Calculated properties

At the MACE-MPA-0+D3(BJ) (machine-learned potential) level, Ga2 Se1 Te1 (No. 187) (at 2 GPa) shows a frequency of the lowest Γ-point optical mode (negative values denote imaginary frequencies) of 24.86 1/cm. At the MACE-MPA-0 (machine-learned potential) level, Al2 As1 Sb1 (No. 31) (-3% uniaxial strain along [010]) shows an atomic volume of 26.0 Å^3/atom. At the WC level, Al2 As1 P1 (No. 160) shows an electron effective mass of 0.33 m_0. At the DFT (PBE) level, Co2VSi6 (P-3m1) shows an atomic volume of 13.7 Å^3/atom. At the GW (G0W0 from PBE) level, Al1 Cl3 (No. 12) (at 1 GPa) shows a calculated lowest direct band-gap energy E<sub>dir</sub> of 7.809 eV. According to RPBE, B20 NiSi (P213) has an atomic volume of 11.8 Å^3/atom. In the lab, NiSi (Pnma) shows a volume of 12.10 Å³/atom (diffraction). According to PET-OMat-S (machine-learned potential), Ge2 Mn3 Ru3 (No. 38) has an atomic volume of 13.6 Å^3/atom. At the DFT (PBEsol) level, Ge1 O4 Ti1 (No. 65) shows a frequency of the lowest Γ-point optical mode (negative values denote imaginary frequencies) of 110.7 1/cm. At the PET-OMat-S (machine-learned potential) level, As3 Bi1 Mg6 (No. 166) shows an atomic volume of 25.6 Å^3/atom. At the SCAN level, B1 Ga1 N2 (No. 156) shows a calculated E<sub>g</sub> of 3.85 eV. According to PET-OMat-S (machine-learned potential), InAlN2 (Cm) has a formation energy per atom of -0.65 eV/atom. At the PET-OMat-S (machine-learned potential) level, Pt2 Si3 Zr1 (No. 26) shows an atomic volume of 16.4 Å^3/atom. At the PET-OMAD-S+D3(BJ) (machine-learned potential) level, B6 Ba1 (No. 221) (-3.6% biaxial strain in the (110) plane) (remark: without LO-TO splitting) shows a highest Γ-point phonon frequency of 1241 1/cm. At the SevenNet-0 (machine-learned potential) level, Ge5SnN8 (F-43m) shows a bulk modulus of 206 GPa. At the DFT (PBE) level, Be2 C1 Ge1 (No. 194) shows a density of electronic states g(E) within roughly 0.2 eV on either side of the Fermi level of 0.255 states/eV per atom. According to DFT (PBEsol), a two-dimensional crystal of P1 S4 V1 has a calculated E<sub>g</sub> of 0.00 eV.